Computed values

r2SCAN+SOC run on Ta2W2Mo (I4mm, #107), +3% [100] uniaxial strain, lateral dimensions fixed finished: density of states within about 0.2 eV of the Fermi level = 0.512 states/eV per atom
GAM run on Ru2PdSi2 (P4/mbm) finished: volume = 13.0 Å³ per atom
DFT (PBEsol) run on CaBi2SnO6 (R3, #146), -0.5% [11-20] uniaxial strain (remark: without LO-TO splitting) finished: top optical phonon = 594 cm⁻¹
r2SCAN meta-GGA run on ordered Ba0.25Ca0.75Se (P6_3/mmc, #194) finished: energy of formation = -2.30 eV per atom
PBEsol+DMFT run on Ta3MoGa2C2 (P3m1, #156) finished: largest lasting moment of a d shell in the paramagnet = 0.088 μB, largest instantaneous moment of a d shell = 1.747 μB, mass enhancement of the quasiparticles = 1.030
r2SCAN meta-GGA run on Ag, +1.6% [111] uniaxial strain finished: resistivity at 300 K = 1.8 μΩ cm [experimental value: unstrained Ag (fcc, Fm-3m): resistivity 1.6 μΩ cm (293 K)]
SG4 run on WPtCd (P4/nmm), -1.5% biaxial strain in the (001) plane finished: density of states within about 0.2 eV of the Fermi level = 0.413 states/eV per atom, energy relative to the unstrained cell = 10.05 meV/atom, mean in-plane stress, positive in tension = -6.375 GPa
r2SCAN+rVV10 run on TiS3 (Cmcm, #63), (010) plane strained biaxially by -0.75% finished: volume = 18.6 Å³ per atom [experimental value: unstrained TiS3 (P21/m): volume 18.12 Å³/atom (293 K, diffraction)]
PET-MAD-S 1.6 (machine-learned potential) run on Rh3Al5 (Cmm2) finished: energy of formation = -0.74 eV per atom
r2SCAN meta-GGA run on Zn2SnO4 (Cmmm, #65) finished: volume = 11.8 Å³ per atom
WC run on Pb2LaNbO6 (I4/m, #87) (remark: doubtful: it includes the strain energy of another functional's geometry) finished: energy of formation = -2.23 eV per atom
r2SCAN meta-GGA run on ordered HgS0.5Te0.5 (I-42d, #122), keeping the Cd2STe lattice finished: mean distance to the nearest neighbour = 2.633 Å, mean distance from the Hg site to its 4 nearest neighbours = 2.694 Å
r2SCAN meta-GGA run on Ba8P4SO (C2/m, #12) finished: highest zone-centre vibration of the computed cell = 345.8 cm⁻¹
r2SCAN-L run on Al2Ga2SbAs3 (Pmm2), +0.75% biaxial strain in the (001) plane finished: volume = 24.6 Å³ per atom
DFT (PBEsol) run on Ca2ThTe4 (Cmmm) (remark: doubtful) finished: mean electron mass = 0.46 electron masses
r2SCAN meta-GGA run on Cd2HgZnSe3S (Pmm2, #25) finished: volume = 26.4 Å³ per atom